First-principles data

compound & space group & method & result & measured \\
\hline
thallium arsenic selenide & R3m & GLLB-SC & calculated band gap 1.7 eV & band gap 1.3 eV \\
alpha-molybdenum(III) chloride & - & rev-vdW-DF2 & lattice constant a 6.089 Å; lattice constant b 9.620 Å; lattice constant c 6.306 Å; density 3.801 g/cm³; mean distance to the nearest neighbour 2.401 Å; β of the conventional cell 106.9 ° & a = 6.112, b = 9.782, c = 6.315 Å (300 K, powder X-ray diffraction, on the paper's own axes), density 3.74 g/cm³ (α) \\